Within r²SCAN+U, lithium cobalt manganese oxide (LiCo₂MnO₄) (P1̄) is found to have a calculated band gap of 0.6 eV.
Within DD-r²SCANH, BeSiP₂ (I4̄2d) is found to have a calculated band gap of 2.0 eV.
Within PBE, barium osmium palladium arsenide (BaOsPdAs₂) (I4/mmm) is found to have a calculated band gap of 0.0 eV.
Within HSE06, Na4SiO4 (I-4) is found to have a calculated band gap of 3.7 eV.
GaCu₂BS₄ (I4̄) was studied in r2SCAN, where its calculated band gap equals 2.2 eV.
Within r2SCAN, Cd₂SiS₄ (P4̄2m) is found to have a calculated band gap of 2.5 eV.
Mn₂LiBO₄ (Pc) was studied in r2SCAN, where its calculated band gap equals 2.5 eV.
PrHCl₂ (P6₃/mmc) was studied in HSE06 (remark: 4f levels left out), where its calculated band gap equals 5.3 eV.
Li2CO3 (Cc) was studied in r²SCAN0, where its calculated band gap equals 8.7 eV. As measured, Li2CO3 (C2/c) has an optical gap of 7.5 eV (roughly, between 7.1 and 7.6 eV by the onset's assumed shape, at 295 K, by reflection electron energy loss spectroscopy).
Within PBE, MgNa₅SiAs (Pmmn) is found to have a calculated band gap of 0.0 eV.
Within HSE06, actinium aluminum fluoride (AcAlF₆) (P4/nmm) is found to have a calculated band gap of 7.5 eV.
Within HSE06, ReInO₄F₂ (P1̄) is found to have a calculated band gap of 4.9 eV.